{"formula": "L10 FePt", "sg": "P4/mmm", "xc": "optB88-vdW", "spin moment of Fe [μB]": 2.94, "spin moment of Pt [μB]": 0.37, "experiment": "ordered moment = 2.8 μB (for Fe, by neutron diffraction, on a bulk sample)"}